DFT results

Y2MnO8As (I-4m2) by r2SCAN meta-GGA -> calculated band gap 1.67 eV
LuMgCrS4 (Imma) by HSE06 hybrid DFT -> calculated band gap 2.41 eV
MnZnSi2O6 (C2/c) by HSE06 hybrid DFT -> calculated band gap 3.94 eV
ZnHf5Sb3 (P63/mcm) by r2SCAN meta-GGA -> calculated band gap 0.00 eV
Ag2O3 (Fdd2) by DD-r2SCANH with spin-orbit coupling -> calculated band gap 1.33 eV
CuRbBr2 (Cmcm) by HSE06 hybrid DFT -> calculated band gap 3.06 eV
BiNb2O6F (Imma) by r2SCAN meta-GGA -> calculated band gap 2.58 eV
Sn2Mg2As3P (C2) by HSE06 hybrid DFT -> calculated band gap 1.43 eV
VZn2O4 (P4122) by r2SCAN+rVV10 -> calculated band gap 0.44 eV
MgCu2SiS4 (Pmn21) by HSE06 hybrid DFT -> calculated band gap 3.06 eV [observed: band gap = 3.2 eV (powder, UV/Vis/NIR diffuse reflectance)]
ZnNa2GeO4 (Pc) by HSE06 hybrid DFT -> calculated band gap 4.56 eV
Cd2Mg2Te3Se (C2) by DD-r2SCANH with spin-orbit coupling -> calculated band gap 2.63 eV